Simulation summary

Q: What does PET-OMat-S (machine-learned potential) give for Cu<sub>4</sub>GaTaO<sub>8</sub> (space group No. 119)?
A: The lowest optical phonon frequency at Γ (imaginary shown as negative) is 84.63 cm-1.

Q: What does GGA-PBE give for rutile GeO<sub>2</sub> (space group No. 136) ((001) biaxial strain, ε = +2.4%)?
A: The average high-frequency dielectric constant is 4.535 and the directionally averaged long-wavelength refractive index is 2.130.
Experiment gives unstrained GeO2 (P42/mnm) an electronic permittivity of 4.1 (in the basal plane). Experiment gives unstrained GeO2 (tetragonal, rutile, P42/mnm) a refractive index of 2.05.

Task: estimate the BLYP result for a freestanding sheet of Sc<sub>2</sub>SeTe<sub>2</sub>.
Answer: CBM depth below vacuum 4.66 eV

Task: estimate the HSE06 hybrid DFT result for K2PdCl4 (space group P4/mmm) (+3.6% biaxial strain in the (100) plane).
Answer: theoretical bandgap energy 2.81 eV
In experiments on unstrained K2PdCl4 (P4/mmm), the optical gap is 1.83 eV (single crystal, 8 K, optical absorption).

Task: estimate the PBE0@PBE result for Mg<sub>2</sub>Zn<sub>2</sub>SeTe<sub>3</sub> (space group No. 25).
Answer: theoretical bandgap energy 2.73 eV

Q: What does HSE06@PBE give for GaAl3N4 (space group Cm) (+1% biaxial strain in the (001) plane)?
A: The theoretical bandgap energy is 4.71 eV.
As measured, GaAl3N4 (alloy, P63mc) has a band gap of 5.2 eV (film, doped, 295 K, photoluminescence).

Task: estimate the PBE+U result for Rb4Cd3MnF12 (space group R-3m).
Answer: largest on-site spin moment 4.660 μ_B

Q: What does PBE+D3(BJ) give for WMoSSe3 (space group P3m1) (-2% biaxial strain in the (0001) plane)?
A: The strain energy E<sub>s</sub> is 12.41 meV per atom and the mean biaxial stress (tension positive) is -5.244 GPa.

Task: estimate the PET-OMat-S (machine-learned potential) result for InGaPAs (space group No. 160) ((0001) biaxial strain, ε = -1%).
Answer: strain energy E<sub>s</sub> 2.079 meV per atom and mean biaxial stress (tension positive) -1.351 GPa

Task: estimate the GGA-PBE result for PbSiGe2 (space group R3m).
Answer: volume per atom 27.2 Å³/atom

Task: estimate the GGA-PBE result for a freestanding sheet of Zr<sub>2</sub>Sn<sub>2</sub>Te<sub>3</sub>Se<sub>5</sub> (with the lattice vectors of Zr<sub>2</sub>Ti<sub>2</sub>Te<sub>3</sub>Se<sub>5</sub>).
Answer: mean nearest-neighbour distance 2.712 angstrom, thickness between the outermost atoms 3.946 angstrom and average distance from the Sn site to its 6 nearest neighbors 2.793 angstrom

Task: estimate the GGA-PBE result for Li<sub>4</sub>GeSiP<sub>4</sub> (space group No. 38) (with the lattice vectors of Li<sub>4</sub>PbSiP<sub>4</sub>).
Answer: electronic density of states near the Fermi level (within about 0.2 eV) 0.214 states/eV per atom

Task: estimate the r2SCAN meta-GGA result for BaSrZrGeO<sub>6</sub> (space group No. 216).
Answer: E<sub>f</sub> -3.08 eV/atom

Q: What does PET-OMat-S+D3(BJ) (machine-learned potential) give for Sr<sub>2</sub>HfZrO<sub>6</sub> (space group No. 123) (under 20 GPa)?
A: The volume per atom is 12.8 Å³/atom.

Task: estimate the GGA-PBE result for AgBr (space group No. 216) ((001) biaxial strain, ε = +1.5%).
Answer: volume per atom 31.5 Å³/atom
In experiments on unstrained AgBr (Fm-3m), the volume is 24.07 Å³/atom (diffraction).

Q: What does GGA-PBE give for Ti3MoN2 (space group C2221)?
A: The electronic density of states near the Fermi level (within about 0.4 eV) is 0.672 states/eV per atom and the energy relative to the ordered Imm2 structure is -2.776 meV per atom.